DFT results

HSE (33% exact exchange) defect energies in mass action run on AlSb, doped with 10^18.8 cm⁻³ Zn, grown at 800 °C with anion share 0.9 and 10^−1 bar of hydrogen, annealed at 400 °C finished: log10 of the hole concentration in cm⁻³ = 18.79, supersaturation of the dopant = -0.620 eV
r²SCAN+rVV10 run on Th10AcLa [P3m1], non-spin-polarized finished: ρ_calc = 11.42 g cm⁻³, energy of cohesion = 5.94 eV/atom, D(E_F) = 1.204 per eV per atom
Our DFT code (PBEsol) run on SiC: 4H-SiC with 1 B, 2 C and 1 N added, and 1 Si removed, in charge state +1, structure dee9c6 finished: energy relative to the starting structure = -0.12 eV
VASP (PBE+U) run on Ba in 800 nm of Ga21In15N36, doped to 4e17 cm⁻³ finished: defect level above the VBM = 0.9892 eV, log10 of the SRH recombination lifetime = -9.08 s, open-circuit voltage (V_OC) = 1.35 V
r2SCAN meta-GGA run on Pd2LaSi2 [I4/mmm] finished: volume per atom = 18.3 Å^3/atom
r2SCAN meta-GGA run on rock-salt ZrSe [Fm-3m], (210) surface (remark: perhaps lowered by a distortion) finished: surface formation energy = 0.19 J m-2
r2SCAN meta-GGA run on IrAl3O6 [R3] finished: shear modulus = 126 GPa, E-modulus = 324 GPa
r2SCAN meta-GGA run on cubic perovskite CaKH3 finished: ρ_calc = 1.55 g cm⁻³, E_hull (compound itself excluded from the hull) = 37 meV per atom, energy of cohesion = 2.47 eV/atom
r²SCAN+rVV10 run on cubic antiperovskite SnCa3O finished: volume per atom = 22.1 Å^3/atom; vs experimental value: volume = 22.59 Å³/atom (diffraction)
Our DFT code (r²SCAN) run on ZnTe–CdTe alloy (10% CdTe) doped with As to 10^18.2 cm⁻³ and grown at 500 °C at anion share 0.4 finished: log10 of the hole concentration in cm⁻³ = 18.05, supersaturation of the dopant = -0.397 eV
r²SCAN+rVV10 run on NbCuCl6 [Cm] finished: total magnetic moment per atom = 0.00 μB/atom
HSE06 hybrid DFT run on TaO5As [P4/n] finished: computed min. direct gap = 5.57 eV
HSE06 hybrid DFT run on Cs3YAsO3(AsO4) [P3m1] finished: computed bandgap energy = 5.13 eV
HSE06+D3 run on defect chalcopyrite Al2ZnTe4 finished: computed bandgap energy = 2.29 eV
PBE against the same mixture run on InBaCsTe3 [Cmcm], compare: mixture finished: ΔE_PBE vs. competing-phase mixture = 15 meV per atom
PBE with harmonic transition-state theory and trapping run on H in Pd containing 10 ppm of vacancies at 140 °C and +0.8 GPa (remark: positive pressure is hydrostatic tension) finished: decimal logarithm of the apparent diffusion coefficient in square metres per second = -9.746
r²SCAN+D4 run on ZnTeO3 [R-3] finished: ρ_calc = 5.41 g cm⁻³, E_hull (compound itself excluded from the hull) = 49 meV per atom; vs experimental value: ZnTeO3 (Pbca): density = 5.31 g/cm³ (experimental, not X-ray density)
a learned potential, which relaxed it where DFT didn't run on Al5Ca2 [P6_3/mcm] finished: MLFF-relaxed volume = 20.83 Å^3/atom, ΔE_f (MLIP-only relaxation) = -0.114 eV/atom, MLIP hull distance at the MLIP-optimized geometry = 162 meV per atom
r2SCAN meta-GGA run on Ni4DyCa [F-43m] (remark: 4f moments left out) finished: total magnetic moment per atom = 0.00 μB/atom
r2SCAN meta-GGA run on TaSe2I2 [P-1] finished: ε_∞ (r2SCAN) = 7.19
HSE06 hybrid DFT run on SnCO3 [R-3c] finished: computed min. direct gap = 4.27 eV
r2SCAN meta-GGA run on α-WC finished: formation enthalpy = -0.18 eV/atom; vs experimental value: formation enthalpy = -37.7 kJ/mol, or -0.195 eV/atom (298 K)
r²SCAN+rVV10 run on K2Pt(NO2)3Cl3 [P21/m] finished: computed bandgap energy = 3.11 eV
r²SCAN+rVV10 run on Ca3AsN [Pm-3m] finished: ρ_calc = 3.30 g cm⁻³, energy of cohesion = 4.22 eV/atom